DFT results

## triclinic C$_5$H$_7$N$_5$O$_6$ [No. 2]
r2SCAN+rVV10 results
B/G ratio: 2.49
longitudinal wave velocity: 4.65 km/s
transverse speed of sound: 2.38 km/s
average speed of sound: 2.66 km/s
T$_D$: 385 K
κ$_L$,min: 1.2 W m-1 K-1

## BiGaSe [P3m1]
r2SCAN+rVV10 results
remark: metallic, and in good metals electrons carry most of the heat
B/G ratio: 2.20
longitudinal wave velocity: 2.68 km/s
transverse speed of sound: 1.43 km/s
average speed of sound: 1.59 km/s
T$_D$: 156 K
κ$_L$,min: 0.33 W m-1 K-1

## Sc5Ru4Cu [P4/mmm]
DFT-r2SCAN results
remark: metallic, and in good metals electrons carry most of the heat
B/G ratio: 2.35
longitudinal wave velocity: 5.50 km/s
transverse speed of sound: 2.86 km/s
average speed of sound: 3.20 km/s
T$_D$: 375 K
κ$_L$,min: 0.97 W m-1 K-1

## monoclinic Ga$_2$AlTe$_3$ [No. 12]
r2SCAN+rVV10 results
B/G ratio: 1.67
longitudinal wave velocity: 2.88 km/s
transverse speed of sound: 1.66 km/s
average speed of sound: 1.85 km/s
T$_D$: 175 K
κ$_L$,min: 0.35 W m-1 K-1

## 3R-MoS$_2$ [No. 160]
r2SCAN+rVV10 results
B/G ratio: 1.46
longitudinal wave velocity: 4.73 km/s
transverse speed of sound: 2.83 km/s
average speed of sound: 3.13 km/s
T$_D$: 356 K
κ$_L$,min: 0.84 W m-1 K-1
lab value: MoS2 (P63/mmc): Debye temperature 290 K (calorimetric, Debye fit near T = 0.3 theta); MoS2 (molybdenite, P63/mmc): longitudinal speed of sound 3.9 km/s, transverse speed of sound 1.85 km/s

## BaCrS2 [P4/nmm]
DFT-r2SCAN results
B/G ratio: 2.09
longitudinal wave velocity: 4.60 km/s
transverse speed of sound: 2.49 km/s
average speed of sound: 2.78 km/s
T$_D$: 285 K
κ$_L$,min: 0.63 W m-1 K-1

## rhombohedral Sr$_3$ZnPtO$_6$ [No. 167]
DFT-r2SCAN results
B/G ratio: 2.02
longitudinal wave velocity: 5.41 km/s
transverse speed of sound: 2.95 km/s
average speed of sound: 3.29 km/s
T$_D$: 411 K
κ$_L$,min: 1.1 W m-1 K-1
lab value: Debye temperature 396 K (powder, calorimetric, low-temperature heat capacity fit)

## AgSc2Se4 [Fd-3m]
r2SCAN+rVV10 results
remark: metallic, and in good metals electrons carry most of the heat
B/G ratio: 5.74
longitudinal wave velocity: 4.01 km/s
transverse speed of sound: 1.51 km/s
average speed of sound: 1.71 km/s
T$_D$: 175 K
κ$_L$,min: 0.46 W m-1 K-1